Calculated properties

Task: estimate the PET-OMAD-S (machine-learned potential) result for LiCaBN2 in I-4m2.
Answer: volume 15.9 Å³ per atom

In experiments on SrSnO3 (Pnma) at ambient pressure, the volume is 13.07 Å³/atom (diffraction).
Q: What does PET-MAD-S 1.6 (machine-learned potential) give for strontium stannate (SrSnO3) in Imma (5 GPa)?
A: The volume is 12.9 Å³ per atom.

Task: estimate the HSE06+D3(BJ) result for Zr3Se2 in I4/mmm (at 3 GPa).
Answer: volume 19.5 Å³ per atom

Q: What does TPSS give for LaLuAl2O6 in P4/mmm (6 GPa)?
A: The volume is 10.0 Å³ per atom.

Q: What does r²SCAN give for TiCo2Ge in P4/mmm?
A: The volume is 12.3 Å³ per atom.

Q: What does MACE-MPA-0 (machine-learned potential) give for GdZnAsO in P4/nmm?
A: The volume is 17.7 Å³ per atom.

Task: estimate the r²SCAN result for Rh6AgAuZn4 in I4/mmm.
Answer: volume 14.1 Å³ per atom

Q: What does HSE give for BaSr2AlO4F in I4/mcm ((110)-plane biaxial strain: -1.6%)?
A: The volume is 14.5 Å³ per atom.

Q: What does PET-MAD-S 1.6 (machine-learned potential) give for Ti8SnGeN4O2 in Imm2 ((001)-plane biaxial strain: -3.6%)?
A: The volume is 11.1 Å³ per atom.

Q: What does r²SCAN give for NbMoCo in I4mm?
A: The volume is 14.5 Å³ per atom.

Task: estimate the r²SCAN result for B7N3P3As in Imm2.
Answer: volume 9.3 Å³ per atom

Task: estimate the r²SCAN result for GdNiBi2 in P4/nmm.
Answer: volume 24.4 Å³ per atom

Task: estimate the SevenNet-l3i5 (machine-learned potential) result for HgCu8 in I4/mmm.
Answer: volume 13.0 Å³ per atom

Task: estimate the DFT-LDA result for Y2BiO2 in I4/mmm (5 GPa).
Answer: volume 18.1 Å³ per atom

Q: What does rVV10 give for Cr2MoSe4Te2 in P3m1 (3 GPa) (remark: not the ground state; doubtful)?
A: The volume is 21.1 Å³ per atom.

Task: estimate the HSEsol result for CsRb2BiO4 in I-42m.
Answer: volume 24.1 Å³ per atom

Q: What does r²SCAN give for BaSrTiS4 in I4mm?
A: The volume is 24.7 Å³ per atom.

Task: estimate the r²SCAN result for Ag2CdSnSSe3 in Amm2.
Answer: volume 27.3 Å³ per atom

Task: estimate the PBEsol+D3 result for BaCaSbH in P6_3mc.
Answer: volume 30.6 Å³ per atom

Q: What does r²SCAN give for LiTiRhSn in F-43m?
A: The volume is 15.4 Å³ per atom.

Q: What does GGA-PBEsol give for NiCu6 in Fmmm?
A: The volume is 11.2 Å³ per atom.

Task: estimate the r²SCAN result for Sc7Ge2Te2 in Imm2 (uniaxial [001] strain of +0.75%).
Answer: volume 22.5 Å³ per atom

Task: estimate the HSE result for copper(I) dicyanamide (CuC2N3) in Pnma ((001)-plane biaxial strain: +1%) (remark: doubtful: it relaxed to a cell whose proportions differ from the given one's by over 8%).
Answer: volume 17.9 Å³ per atom

Task: estimate the r²SCAN result for PdAlSn in P4mm (4 GPa).
Answer: volume 17.4 Å³ per atom